Calculated properties

HfTi$_3$VN$_5$ [Cm], neutral interstitial oxygen, 30-atom cell by r2SCAN+D3(BJ) → density of states within about 0.4 eV of the Fermi level 0.377 states/eV per atom
MgZrIrAl [F$\bar{4}$3m], (110) surface, 4.5 Å film by PET-MAD-S 1.6 (machine-learned potential) → surface energy 1.27 J/m²
FeIr$_2$ [C2/m] by HSE06 hybrid DFT (remark: not the ground state) → density of states within about 0.2 eV of the Fermi level 0.599 states/eV per atom, spin polarisation near the Fermi level 1.84 %, largest spin moment on one atom 3.483 μB
Cu$_2$ZnO$_4$ [Fd$\bar{3}$m] by GGA-PBEsol → formation energy -0.75 eV per atom
BaS$_3$ [Aea2], (100) surface, 10.3 Å film by HISS+SOC → ionization potential 5.23 eV
Cs$_2$BaCd$_2$Te$_4$ [C2/m] by PET-OMat-S (machine-learned potential) (remark: without LO-TO splitting) → highest zone-center phonon frequency 151 cm⁻¹
Rh$_2$Pt [P$\bar{3}$m1], (0001) surface, 6.6 Å film by HSE06 hybrid DFT → work function 5.06 eV
MnNa2H6 [Fm-3m] by r2SCAN meta-GGA → net magnetic moment 0.33 μB per atom
Ti$_3$AgCu$_4$ [Pmm2] by GGA-PBEsol → density of states within about 0.4 eV of the Fermi level 0.806 states/eV per atom
SrCuSF [P4/nmm], (100) surface, 5.8 Å film by r2SCAN meta-GGA → computed smallest direct gap 1.557 eV [lab value: bulk SrCuSF (P4/nmm): band gap = 3.1 eV]
PbCdOCl$_2$ [P2$_1$/c], (001) surface, 8.9 Å film by DFT-LDA (remark: doubtful: it includes the strain energy of another functional's geometry) → surface energy 0.59 J/m²
ScCoCuIn [F$\bar{4}$3m], neutral indium-on-copper antisite, 32-atom cell by r2SCAN meta-GGA → density of states within about 0.4 eV of the Fermi level 0.387 states/eV per atom, spin polarisation near the Fermi level -6.55 %, largest spin moment on one atom 1.749 μB
Al$_2$GaP$_2$As [Imm2], (010) surface, 5.9 Å film by r2SCAN meta-GGA → computed smallest direct gap 0.854 eV
ordered CdSe$_{0.5}$Te$_{0.5}$ [P3m1], neutral interstitial hydrogen, 36-atom cell, from the pure elements by MACE-MPA-0+D3(BJ) (machine-learned potential) → formation energy 1.07 eV
Hf$_4$NbZn$_5$ [P4/mmm], (101) surface, 13.0 Å film by HSE06 hybrid DFT → computed band gap 0.00 eV
Cs2SnCl3Br [I4mm] by r2SCAN meta-GGA → hole mass (harmonic mean over directions) 0.224 m_e
Ba$_3$Ir$_4$Ge$_4$ [I$\bar{4}$2m], ruthenium dopant on an iridium site, 1 in 12 by DFT-LDA (remark: doubtful: it includes the strain energy of another functional's geometry) → substitution energy 0.52 eV
Ni$_5$AgIn$_9$ [P31m] by DFT-LDA → density of states within about 0.4 eV of the Fermi level 0.323 states/eV per atom
cubic Zr$_3$N$_4$ by HLE17 → computed widest gap near the Fermi level 1.002 eV, computed gap between filled and empty levels 1.002 eV [lab value: band gap = 1.6 eV (cubic Th3P4 type, direct; spectroscopy combined with theory, soft X-ray spectroscopy)]
Sr$_3$Al$_2$Ge$_4$ [C2/m], (110) surface, 11.8 Å film by GGA-PBEsol (remark: doubtful: the differences between the cells may be largely numerical noise or rounding) → work function 3.11 eV
Fe$_3$Pt$_4$Ni$_2$ [C2/m] by HSE06 hybrid DFT → density of states within about 0.2 eV of the Fermi level 0.290 states/eV per atom, spin polarisation near the Fermi level -23.06 %, largest spin moment on one atom 3.660 μB
Ga7P6As [R3m], Ge substituting for Ga (site 6 of 7), 1 in 21 by r2SCAN meta-GGA → substitution energy 1.96 eV
LaAg3In2 [P63/mmc], (10-10) surface, 12.4 Å film by PET-OMAD-S (machine-learned potential) → surface energy 0.90 J/m²
Fe5Al8 [I-43m] by r2SCAN meta-GGA → density of states within about 0.4 eV of the Fermi level 0.335 states/eV per atom, spin polarisation near the Fermi level -35.55 %, largest spin moment on one atom 2.122 μB
SrCa$_3$Pd$_4$P$_4$ [Pmm2] by WC (remark: doubtful: it includes the strain energy of another functional's geometry) → energy of mixing from CaPdP and SrPdP in the Pmc21 structure 8.202 meV/atom
Li$_2$PtF$_6$ [P4$_2$/mnm], (100) surface, 9.3 Å film by optB86b-vdW (remark: doubtful: it includes the strain energy of another functional's geometry) → surface energy 1.34 J/m²
TaCoCuAl [P4mm] by r2SCAN meta-GGA → volume 13.1 Å³ per atom
HfZr2Ru3 [P-3m1], (10-10) surface, 7.9 Å film by HISS → computed band gap 0.00 eV
beta-Co, (111) surface, 6.0 Å film by r2SCAN meta-GGA → computed band gap 0.00 eV [lab value: bulk Co (A1, Fm-3m): band gap = 0 eV (metallic, no gap)]
Ti$_2$In [I4/mmm], silver dopant on an indium site, 1 in 9 by r2SCAN meta-GGA → lattice constant a 3.279 Å, lattice constant c 10.20 Å, mean distance from the doped site to its 14 nearest neighbours 3.060 Å, change in volume per atom -0.502 %
Al$_6$As$_5$Sb [C222], neutral antimony-on-aluminum antisite (next to 4 As), 24-atom cell by r2SCAN meta-GGA → computed widest gap near the Fermi level 0.425 eV, computed gap between filled and empty levels 0.000 eV
ordered Ga$_{0.25}$Al$_{0.75}$N [P$\bar{4}$m2], neutral aluminum vacancy (site 2 of 2), 32-atom cell by GGA-PBEsol → computed widest gap near the Fermi level 1.752 eV, computed gap between filled and empty levels 0.275 eV [lab value: Ga0.25Al0.75N (alloy, wurtzite, P63mc): band gap = 5.25 eV (film, 300 K, deep-UV photoluminescence)]